formula & symmetry & case & method & result & experimental value \\
\hline
alpha-quartz germanium dioxide & - & +2.4% equibiaxial strain in (0001), other strain components zero & GGA-PBE & minimum optical phonon frequency ω$_{min}$ at the Γ point (imaginary modes negative) 103.2 cm⁻¹; relative permittivity ε$_r$ (electronic contribution, averaged over directions) 3.058; polarization-averaged long-wavelength refractive index 1.749; n$_e$ − n$_o$ 0.020 & unstrained GeO2 (P42/mnm): electronic permittivity 4.4 (along c); unstrained GeO2 (crystalline, 4-coordinated Ge, P3121): refractive index 1.708 (at 589 nm, mean over crystal directions if anisotropic); unstrained GeO2 (hexagonal, P3121): size of the birefringence 0.04 \\
Ge$_3$C & P$\bar{4}$m2 & - & GGA-PBEsol & minimum optical phonon frequency ω$_{min}$ at the Γ point (imaginary modes negative) 93.93 cm⁻¹ & - \\
zirconium germanate & P$\bar{4}$m2 & - & MACE-MPA-0 (machine-learned potential) & minimum optical phonon frequency ω$_{min}$ at the Γ point (imaginary modes negative) -69.05 cm⁻¹ & - \\
La$_2$RuAlO$_6$ & Fm$\bar{3}$m & - & MACE-MPA-0 (machine-learned potential) & minimum optical phonon frequency ω$_{min}$ at the Γ point (imaginary modes negative) -207.2 cm⁻¹ & - \\
PtZnSb$_2$ & P$\bar{3}$m1 & - & SevenNet-0 (machine-learned potential) & minimum optical phonon frequency ω$_{min}$ at the Γ point (imaginary modes negative) 26.12 cm⁻¹ & - \\
Mn$_6$FeNi$_7$ & P4/mmm & - & MEAM (force field) & minimum optical phonon frequency ω$_{min}$ at the Γ point (imaginary modes negative) 56.46 cm⁻¹ & - \\
ordered Sn$_{0.25}$Ge$_{0.75}$ & P6$_3$mc & - & GGA-PBE & minimum optical phonon frequency ω$_{min}$ at the Γ point (imaginary modes negative) 37.58 cm⁻¹ & - \\
Ca$_3$Ag$_3$P$_2$Bi & P$\bar{6}$ & - & GGA-PBE & minimum optical phonon frequency ω$_{min}$ at the Γ point (imaginary modes negative) 57.92 cm⁻¹ & - \\
copper gallium sulfide & P4/mmm & -2.4% [001] uniaxial strain & PBE+D3(BJ) & minimum optical phonon frequency ω$_{min}$ at the Γ point (imaginary modes negative) 54.25 cm⁻¹ & - \\
Na$_2$YTe$_2$F & Cmmm & - & SevenNet-0 (machine-learned potential) & minimum optical phonon frequency ω$_{min}$ at the Γ point (imaginary modes negative) -109.6 cm⁻¹ & - \\
Ni$_3$WO$_6$ & R3 & - & PET-OMat-S (machine-learned potential) & minimum optical phonon frequency ω$_{min}$ at the Γ point (imaginary modes negative) 141.5 cm⁻¹ & - \\
BaPbV$_2$O$_6$ & P$\bar{6}$m2 & - & PET-OMat-S (machine-learned potential) & minimum optical phonon frequency ω$_{min}$ at the Γ point (imaginary modes negative) -123.4 cm⁻¹ & - \\